First-principles data

crystal & symmetry & case & experiment & method & remark & calculated smallest direct gap [eV] \\
\hline
Sr3AsSb & Pm-3m & at 2 GPa & - & GW (G0W0@PBE) & - & 0.779 \\
rhombohedral Bi1 Sb1 Se2 Te1 & R3m, No. 160 & - & Bi1 Sb1 Se2 Te1 (tetradymite solid solution, R-3m): band gap 0.3 eV (77 K, scanning tunneling spectroscopy) & PBE+D3(BJ) & - & 0.352 \\
S2 Se2 Sn1 Zn3 & - & two-dimensional crystal & - & GLLB-SC & - & 1.845 \\
trigonal C5 Hf1 Si4 & P3m1, No. 156 & at the lattice parameters of GeSi4C5 & - & PBE0 & - & 2.357 \\
ZrPtS4 & P2/m & -3% biaxial strain in the (100) plane & - & PBE0@PBE & - & 2.122 \\
Zn2SiO4 & I-42d & - & Zn2SiO4 (willemite, R-3): band gap 5.4 eV & PBEsol & - & 2.908 \\
monoclinic Na1 Sb1 & P21/c, No. 14 & [100] axis strained uniaxially by -1.5% & unstrained Na1 Sb1 (monoclinic, P21/c): band gap 0.8 eV (approximate) & PBE & - & 0.587 \\
orthorhombic O8 Si3 Ti1 & Immm, No. 71 & - & - & PBEsol & - & 1.708 \\
Mo1 S1 Te1 & - & two-dimensional crystal & - & HSE06 & - & 1.896 \\
orthorhombic As1 Ga1 In1 P1 & Pmm2, No. 25 & - & - & PBEsol & doubtful: the gap is so narrow that the bands may be crossed or inverted & 0.037 \\
trigonal Pb2 S1 Se1 & P3m1, No. 156 & - & PbS0.5Se0.5 (alloy, Fm-3m): band gap 0.33 eV (300 K) & PBEsol0 & - & 2.056 \\
Ga1 In1 S2 & - & two-dimensional crystal, in-plane strain: +0.5%, biaxial & - & HSE06 & - & 3.081 \\
orthorhombic Ni1 Rb2 Te2 & Immm, No. 71 & shear strain of +1.5% between the [100] and [010] directions & - & HSEsol & - & 2.130 \\
defect chalcopyrite cadmium selenogallate & - & - & smallest direct gap 2.5 eV (direct, photoconductivity) & HSE06@PBE & - & 2.099 \\
monoclinic Ag1 O4 P1 Rb2 & P21/m, No. 11 & - & - & PBE0@PBE & - & 4.807 \\
orthorhombic S3 Sr2 Zn1 & Pnma, No. 62 & +2.4% biaxial strain in (001), no Poisson relaxation & - & PBE & - & 2.283 \\
cubic zinc monosulfide & - & - & band gap 3.54 eV (zincblende, 300 K, direct) & GW (G0W0@PBE) & - & 3.120 \\
monoclinic Cd1 Hg1 S2 Se2 Sn1 & C2, No. 5 & - & - & PBEsol & - & 0.745 \\
hexagonal trilithium phosphide & P6/mmm, No. 191 & - & - & PBEsol & - & 1.462 \\
monoclinic Al2 Nb1 O8 Ta1 & C2, No. 5 & - & - & B3LYP & - & 4.731 \\
trigonal Al1 Cu2 In1 O4 & P-3m1, No. 164 & - & - & HSE06 & - & 3.167 \\
ScLuAl2O6 & I-42m & - & - & HSEsol & - & 4.708 \\
MoSeTe & - & sheet, -1.2% uniaxial strain in its plane, at right angles to a shortest lattice vector & - & HSE06@PBE & - & 1.646 \\
Hf3GeO8 & Pmm2 & - & - & PBEsol & - & 2.082 \\